Benchmark for CsCl-type TlBr (Pm-3m)

TO phonon. Calculations give 44.3 cm⁻¹ with HSE06+D3, 35.7 cm⁻¹ with HSEsol, 38.3 cm⁻¹ with PBEsol, 47.1 cm⁻¹ with LDA, 43.5 cm⁻¹ with vdW-DF3-opt2, 23 cm⁻¹ with PBE0, 33 cm⁻¹ with LAK, 43.6 cm⁻¹ with optB86b-vdW, 38.1 cm⁻¹ with OFR2, 45.1 cm⁻¹ with revTPSS, 44.8 cm⁻¹ with r²SCAN+rVV10, 33.4 cm⁻¹ with r2SCAN, 39.4 cm⁻¹ with PET-OMAD, harmonic, on a structure that the potential relaxed and DFT didn't and 34.6 cm⁻¹ with r²SCAN+D4. In the lab it is 43 cm⁻¹ (table mostly at 300 K).

Electronic dielectric constant. Calculations give 5.47 with r²SCAN, on the r²SCAN+D4 structure, 5.67 with r2SCAN, 5.09 with PBE0, 6 with r²SCAN+rVV10 with independent particles and r²SCAN+rVV10's gap, on the r²SCAN+rVV10 structure, 5.77 with r²SCAN+rVV10 shifted to the HSE06 gap, 5.73 with HSEsol, 6.01 with r²SCAN shifted to the HSE06 gap with spin–orbit coupling, 7.2 with LDA, 5.7 with PBE, 5.14 with HSE06, 5 with r²SCAN0, 6.01 with r²SCAN with spin-orbit coupling, by independent particles and with the shift to HSE06's gap, on the r²SCAN+rVV10 structure, 5.59 with r²SCAN+D3 and 6.63 with PBEsol. In the lab it is 5.4 (square of refractive index), 5.41 (CsCl type), 5.34 (cubic) and 5.64 (2 K).

Cohesive energy. Calculations give 2.87 eV/atom with r²SCAN+rVV10, 2.84 eV/atom with AFQMC, on the r²SCAN+rVV10 structure, 2.68 eV/atom with r2SCAN, 2.83 eV/atom with AFQMC on cohesion (with the RPA's size correction), 2.53 eV/atom with PBE and 2.68 eV/atom with RPA, on the r²SCAN+rVV10 structure. Measurements give 111.5 kcal/mol, or 2.418 eV per atom (experimental atomization energy per formula unit), 2.4 eV per atom and 2.389 eV per atom (CsCl type).

Longitudinal speed of sound. Calculations give 2.27 km/s with r2SCAN, 2.32 km/s with SCAN, 2.48 km/s with LDA, 2.3 km/s with r²SCAN+D3, 2.314 km/s with PBEsol, 2.33 km/s with OFR2, 2.31 km/s with optB86b-vdW, 1.68 km/s with RPBE, 2.29 km/s with optB88-vdW, 2.34 km/s with vdW-DF-cx, 2.15 km/s with vdW-DF2, 2.31 km/s with vdW-DF3-opt2, 2.05 km/s with PBE and 2.29 km/s with LAK. Measurements give 2.13 km/s (298 K), 2.133 km/s (CsCl type, single crystal, 293 K, Hill average of single-crystal constants, ultrasonic pulse) and 2.142 km/s (CsCl type, single crystal, 298 K, Hill average of single-crystal constants, ultrasonic pulse).

C11. Calculations give 42.6 GPa with vdW-DF3-opt2, 37.5 GPa with HSE06, 43.87 GPa with PBEsol, 44.8 GPa with OFR2, 38.2 GPa with AM05, 43.4 GPa with vdW-DF-cx, 35.8 GPa with PBE, 42.2 GPa with r2SCAN, 40.4 GPa with revTPSS, 43.6 GPa with HSEsol, 38.2 GPa with PBE0, 50.4 GPa with LDA, 36.1 GPa with vdW-DF2 and 40.6 GPa with LAK. Measurements give 37.8 GPa (cubic, single crystal, 293 K) and 37.6 GPa (cubic, single crystal, 298 K).

Direct gap. Calculations give 1.59 eV with PBEsol, 2.35 eV with MS0, 1.99 eV with PBE, 2.59 eV with HSE06, 2.33 eV with r2SCAN, 1.36 eV with LDA, 2.30 eV with HSEsol, 1.84 eV with RPBE, 2.32 eV with r²SCAN+D4, 3.48 eV with GW (G0W0 from HSE06), 1.93 eV with MS2, 2.97 eV with PBE0, 2.97 eV with B3LYP, on the r²SCAN+rVV10 structure and 3.10 eV with GW (G0W0 from PBE). Experiment gives 3.05 eV (smallest direct gap, optical) and 3.02 eV (smallest direct gap, CsCl structure, 4.2 K, X6+ to X6-).